{"formula": "Sn5Si8C", "sg": "R3m", "xc": "DFT (r2SCAN)", "cell length a [Å]": 4.038, "unit cell dimension c [Å]": 70.26, "ρ [g/cm3]": 4.168, "average nearest-neighbour interatomic distance [Å]": 2.395}
{"formula": "Mo₂WCo₅Ni₄", "sg": "Pmm2, no. 25", "case": "at a pressure of 4 GPa", "xc": "DFT (r2SCAN)", "cell length a [Å]": 3.521, "b lattice parameter [Å]": 3.627, "unit cell dimension c [Å]": 10.59, "ρ [g/cm3]": 11.12, "average nearest-neighbour interatomic distance [Å]": 2.477, "minimum first-shell distance around Ni [Å]": 2.477}
{"formula": "ordered HgS₀.₂Te₀.₈", "sg": "Imm2, no. 44", "case": "(010) in-plane biaxial strain of +1%", "xc": "DFT (r2SCAN)", "cell length a [Å]": 4.617, "b lattice parameter [Å]": 22.66, "unit cell dimension c [Å]": 6.475, "ρ [g/cm3]": 7.577, "average nearest-neighbour interatomic distance [Å]": 2.738, "minimum first-shell distance around Hg [Å]": 2.594}
{"formula": "HfTi₂Se₆", "sg": "C2/m, no. 12", "case": "(001) in-plane biaxial strain of -2.4%", "xc": "DFT (r2SCAN)", "cell length a [Å]": 12.33, "b lattice parameter [Å]": 4.772, "unit cell dimension c [Å]": 8.353, "ρ [g/cm3]": 5.791, "average nearest-neighbour interatomic distance [Å]": 2.528, "minimum first-shell distance around Ti [Å]": 2.485}
{"formula": "CH₇N₇O₄", "sg": "Pc, no. 7", "xc": "r²SCAN+D3(BJ)", "cell length a [Å]": 3.389, "b lattice parameter [Å]": 7.294, "unit cell dimension c [Å]": 13.78, "ρ [g/cm3]": 1.772, "average nearest-neighbour interatomic distance [Å]": 1.116, "conventional unit cell angle β [deg]": 94.50, "expt.": "a = 3.599 Å (single crystal, 293 K, single-crystal X-ray diffraction, on the paper's own axes)"}
{"formula": "Al₄Ni₃Ag", "sg": "P-4m2, no. 115", "xc": "DFT (r2SCAN)", "cell length a [Å]": 3.693, "unit cell dimension c [Å]": 7.751, "ρ [g/cm3]": 6.157, "average nearest-neighbour interatomic distance [Å]": 2.514, "minimum first-shell distance around Ni [Å]": 2.498, "maximum distance from Ni to its first-shell neighbors [Å]": 2.866}
{"formula": "Ni₂B", "sg": "I4/mcm, no. 140", "xc": "DFT (r2SCAN)", "cell length a [Å]": 4.929, "unit cell dimension c [Å]": 4.214, "ρ [g/cm3]": 8.318, "average nearest-neighbour interatomic distance [Å]": 2.111, "minimum first-shell distance around B [Å]": 2.107, "maximum distance from B to its first-shell neighbors [Å]": 2.113, "expt.": "a = 4.989, c = 4.246 Å (CuAl2 type, X-ray powder diffraction), density = 8.05 g/cm³ (tetragonal, theoretical density)"}
{"formula": "PtP", "sg": "R-3m, no. 166", "xc": "DFT (r2SCAN)", "cell length a [Å]": 3.932, "unit cell dimension c [Å]": 14.77, "ρ [g/cm3]": 11.39, "average nearest-neighbour interatomic distance [Å]": 2.367, "minimum first-shell distance around P [Å]": 2.367, "maximum distance from P to its first-shell neighbors [Å]": 2.492}
{"formula": "HfTiN2O", "sg": "I4mm", "xc": "hybrid DFT (HSE06)", "cell length a [Å]": 3.862, "unit cell dimension c [Å]": 10.39, "ρ [g/cm3]": 5.797, "average nearest-neighbour interatomic distance [Å]": 1.918}
{"formula": "Rb₂AgRhCl₆", "sg": "Fm-3m, no. 225", "xc": "hybrid DFT (HSE06)", "cell length a [Å]": 10.12, "ρ [g/cm3]": 3.805, "average nearest-neighbour interatomic distance [Å]": 2.634}
{"formula": "VSiC2", "sg": "P3m1", "xc": "DFT (r2SCAN)", "cell length a [Å]": 3.113, "unit cell dimension c [Å]": 15.59, "ρ [g/cm3]": 3.925, "average nearest-neighbour interatomic distance [Å]": 1.901, "minimum first-shell distance around V [Å]": 1.906, "maximum distance from V to its first-shell neighbors [Å]": 2.038}
{"formula": "Cs₂CrClBr₅", "sg": "I4mm, no. 107", "case": "magnetic moments reversed on every other (001) plane", "xc": "DFT-PBEsol", "cell length a [Å]": 7.199, "unit cell dimension c [Å]": 10.97, "ρ [g/cm3]": 4.399, "average nearest-neighbour interatomic distance [Å]": 2.678}